Simulation summary

Q: What does HSE06@PBE give for As2Sb2SeTe5 [Pm] (biaxially strained by +0.5% in the (001) plane) (remark: doubtful: the k-points may have missed a band edge, or a crossing of bands)?
A: The computed direct band gap is 0.351 eV.

Task: estimate the GLLB-SC result for Ga3PAs2 [Cc] (biaxially strained by +1.5% in the (010) plane).
Answer: computed direct band gap 1.259 eV

Q: What does PBEsol give for WTeCrO9 [P3m1] (constrained to the WTeMoO9 lattice) (remark: doubtful: the gap is so narrow that the bands may be crossed or inverted)?
A: The computed direct band gap is 0.039 eV.

Q: What does HSEsol give for a two-dimensional structure of Ti4SeS7?
A: The computed direct band gap is 0.283 eV.

Task: estimate the rev-vdW-DF2 result for SnSb2Te4 [R-3m] (remark: doubtful: the gap is so narrow that the bands may be crossed or inverted).
Answer: computed direct band gap 0.056 eV

Task: estimate the PBE+rVV10L result for Mo2SeTe3 [P3m1] (+2% uniaxial deformation along [0001]).
Answer: computed direct band gap 0.749 eV

Task: estimate the HSE06 result for Sn3GeSi6 [R3m].
Answer: computed direct band gap 0.305 eV

Task: estimate the PBE0 result for fluorite CeO2 ([110], [001] shear strain component = +1.5%).
Answer: computed direct band gap 4.351 eV
Experiment gives unstrained CeO2 (cubic fluorite, Fm-3m) a smallest direct gap of 3.27 eV (powder, UV-vis absorption).

Task: estimate the PBEsol result for YScInN3 [P3m1].
Answer: computed direct band gap 1.973 eV

Task: estimate the PBEsol result for Si2N2O [Cmc21] (-3.6% biaxial strain in the (010) plane).
Answer: computed direct band gap 5.529 eV

Task: estimate the HSE06 result for a two-dimensional structure of MoSeTe.
Answer: computed direct band gap 1.773 eV

Task: estimate the SCAN result for orthorhombic tridymite (SiO2) [C2221].
Answer: computed direct band gap 6.142 eV
As measured, SiO2 (P42/mnm) has an optical gap of 8.75 eV (single crystal, 290 K, optical absorption threshold).